Simulation summary

We ran SCAN+rVV10 on pyrite-type FeF2 and found that its maximum local spin moment is 3.727 μB. As measured, FeF2 (P42/mnm) has an ordered moment of 4.05 μB (for Fe, at a low temperature).
We ran PBEsol on the Co-Al compound Co2Al3 in I4/mmm, #139 and found that its net magnetization is 0.20 μ_B/atom.
We ran PBEsol on a Be-on-Sn substitution (Be_Sn) in tin sulfide SnS2 in I4_1/amd, #141 (1 in 8) and found that its energy of substitution is 1.49 eV.
We ran LDA on a neutral vacant C site (Va_C) (next to 3 Ti and 3 V) in tungsten titanium vanadium carbide WTi2VC4 in R-3m, #166 (32-atom cell) and found that its DOS near E_F (about ±0.4 eV) is 0.397 states/eV per atom.
When InBPAs in Pmm2, #25 is calculated with r2SCAN, the DOS near E_F (about ±0.4 eV) is 0.058 states/eV per atom.
When Mo substituting for W in MnWN2 in P63/mmc (1 in 8) is calculated with PBEsol, the unit-cell parameter a is 2.828 Å, the c lattice constant is 10.58 Å, the average distance from the impurity site to the 6 nearest atoms is 2.135 Å and the relative change in volume per atom is -0.172 %.
We ran r2SCAN+D3(BJ) on a sheet of HfZrVS6 in R3 (1 layer) and found that its cleaving energy is 0.37 J m⁻².
When a (11-20) slab of sodium zirconium sulfide NaZrS2 in R-3m, #166 (5.4 Å film) is calculated with r2SCAN+SOC, the DOS near E_F (about ±0.2 eV) is 0.167 states/eV per atom.
When a (10-10) slab of Mg-La-Zn compound MgLa3Zn4 in R-3m, #166 (4.4 Å film) is calculated with r2SCAN, the surface energy is 0.97 J m⁻².
When β-InSe in P63/mmc is calculated with HSE06+D3, the theoretical max. energy gap near E_F is 1.274 eV and the theoretical HOMO-LUMO energy gap ΔE_HL is 1.274 eV. As measured, it has a band gap of 1.27 eV (300 K, optical absorption).
We ran SCAN+rVV10 on the (001) surface of CaRhSn2 in Cmcm (11.2 Å film) and found that its work function is 4.16 eV.
When a neutral Cu-on-Ga antisite in Cu9ZnGa2 in P4/mmm (48-atom cell) is calculated with HSE12s, the DOS near E_F (about ±0.4 eV) is 0.219 states/eV per atom.
When the (100) surface of PbO2 in Pnma (16.3 Å film) is calculated with HSE06, the theoretical min. direct gap is 0.855 eV.
We ran PBEsol on a (100) thin film of La-Pd-Sn compound La2Pd2Sn (about 12 Å thick (on the ordered crystal's own axes), with Sm for the outermost La) and found that its work function is 2.82 eV.
We ran r2SCAN on the Pd-Ni-In compound PdNiIn2 in Fm-3m, #225 and found that its heat of formation is -0.31 eV per atom.
When ordered Hf0.5Zr0.5O2 in I4_1/a, #88 is calculated with M06-SX, the theoretical energy gap is 6.66 eV.
When a neutral In-on-Sc antisite defect (In_Sc) (site 1 of 4) in yttrium scandium indium nitride YSc4InN6 in P3m1, #156 (36-atom cell, from the pure elements) is calculated with r2SCAN, the defect formation enthalpy ΔH_f is 4.60 eV.
When V substituting for Se (site 2 of 2) in β-SeO2 in Pmc21 (1 in 8) is calculated with HSE06 (remark: doubtful: it includes the strain energy of another functional's geometry), the energy of substitution is -5.40 eV.
We ran PBEsol on a vanadium-on-Mn substitution in Mn-Fe-Co-Ni compound MnFeCo3Ni3 in Pmmm, #47 (1 in 4) (remark: doubtful) and found that its energy of substitution is -0.98 eV.
When CdMg2S2Se(010) in Cmc2_1, #36 (7.1 Å film) is calculated with MACE-MPA-0 (machine-learned potential), the surface energy is 0.39 J m⁻².
We ran LDA on a neutral B vacancy in Ca3Ir2B in C2/c (24-atom cell) and found that its DOS near E_F (about ±0.4 eV) is 0.436 states/eV per atom.
We ran optB88-vdW on a neutral La vacancy in LaAg6Al2 in P4/mmm (36-atom cell) and found that its DOS near E_F (about ±0.4 eV) is 0.426 states/eV per atom.
We ran r2SCAN on an Al-on-Ge substitution (Al_Ge) in GaGe2Bi in I-42d, #122 (1 in 16) and found that its DOS near E_F (about ±0.4 eV) is 0.140 states/eV per atom.
We ran PET-OMAD-S (machine-learned potential) on the (010) surface of Ti6TaIn5 in Cmmm (6.6 Å film) and found that its surface energy is 1.25 J m⁻².
We ran HISS on α″-Fe8N(101) (12.4 Å film) (remark: doubtful: this k-mesh is coarse for a metal) and found that its work function is 4.52 eV.
We ran rSCAN on a neutral vacant Bi site (Va_Bi) (site 1 of 2) in strontium bismuth tin oxide SrBi2SnO6 in R3, #146 (30-atom cell, from the pure elements) (remark: doubtful: it includes the strain energy of another functional's geometry) and found that its defect formation enthalpy ΔH_f is 4.99 eV.
When a neutral S-on-Hg antisite defect (S_Hg) (next to 2 Cl) in Hg2K2SO3Cl4 in P2_1/m, #11 (24-atom cell, from the pure elements) is calculated with rev-vdW-DF2 (remark: doubtful: it includes the strain energy of another functional's geometry), the defect formation enthalpy ΔH_f is 2.51 eV.
We ran r2SCAN+SOC on a neutral vacant Zr site (Va_Zr) (site 3 of 4) in VZr4C2N3 in Imm2, #44 (30-atom cell, from the pure elements) (remark: doubtful: it includes the strain energy of another functional's geometry) and found that its defect formation enthalpy ΔH_f is 4.00 eV.
When a neutral V vacancy (site 2 of 2) in V3MnO8 in C2 (24-atom cell) is calculated with HSE06 (remark: not the ground state), the DOS near E_F (about ±0.4 eV) is 0.062 states/eV per atom, the near-E_F spin polarization is 76.79 %, the total spin moment per cell is 7 μB and the maximum local spin moment is 2.475 μB.
When the hafnium chromium silicide Hf2Cr3Si in P6_3/mmc, #194 is calculated with r2SCAN+SOC, the DOS near E_F (about ±0.4 eV) is 0.870 states/eV per atom.
We ran PBEsol on a (010) slab of Ba-Sc-Bi compound Ba3Sc2Bi4 in C2/m, #12 (9.9 Å film) and found that its surface energy is 0.68 J m⁻².
We ran rSCAN on Mg2Cd2S3Se in Amm2 and found that its hole conductivity effective mass (directional harmonic mean) is 0.518 m₀.